Simulation summary

We ran WC on trigonal Zn6O4SeS (P-3m1) and found that its calculated band gap E_g is 0.0 eV. We ran DFT (LDA) on rhombohedral RuMoN2 (R-3m) (at 8 GPa) and found that its calculated band gap E_g is 0.0 eV. We ran DFT (PBE) on SiSI2 (C2/m) and found that its calculated band gap E_g is 0.0 eV. We ran BLYP on orthorhombic Cu6SnSb (Pmm2) (ε_[001] = +3%, uniaxial) (remark: doubtful: it relaxed to a cell whose proportions differ from the given one's by over 8%) and found that its calculated band gap E_g is 0.0 eV. When tetragonal LaTiO2Se (P4/mmm) is calculated with WC, the calculated band gap E_g is 0.0 eV. When monoclinic SnSi7 (Pm) (under biaxial strain of +0.5% in the (001) plane) is calculated with DFT (PBEsol), the calculated band gap E_g is 0.0 eV. We ran vdW-DF-cx on orthorhombic MnMg3SeTe3 (Amm2) (at 4 GPa) and found that its calculated band gap E_g is 1.1 eV. We ran DFT (LDA) on Ga3Al3NAs5 (Pmm2) (+1.6% biaxial strain in the (001) plane) and found that its calculated band gap E_g is 0.4 eV. We ran AM05 on RbHgF3 (Pm-3m) (+3% biaxial strain in the (001) plane) and found that its calculated band gap E_g is 0.4 eV. We ran HSE03 on tetragonal PbZrO3 (P4mm) and found that its calculated band gap E_g is 3.0 eV. When rhombohedral Mn2Pt2GaBi (R3m) (NM calculation) is calculated with PW91, the calculated band gap E_g is 0.0 eV. We ran DFT (r2SCAN) on tetragonal HgInGaTe4 (I-4) and found that its calculated band gap E_g is 1.0 eV. When trigonal MgZn2O3 (P3m1) (at 16 GPa) is calculated with DFT (PBEsol), the calculated band gap E_g is 1.4 eV. In the lab, MgZn2O3 (alloy, P63mc) shows a band gap of 3.99 eV (film, optical transmission). When orthorhombic Ca2Mg2OF6 (Pmmn) (+2% biaxial (001) strain at constant perpendicular cell length) is calculated with PBE+D3(BJ), the calculated band gap E_g is 4.6 eV. When orthorhombic Nb2W3 (Fmmm) (under biaxial strain of +1.5% in the (001) plane) is calculated with AM05, the calculated band gap E_g is 0.0 eV. When CdI2-type HfS2 is calculated with hybrid DFT (HSE06), the calculated band gap E_g is 1.6 eV. Measurements on it find a band gap of 1.96 eV (1T octahedral layered).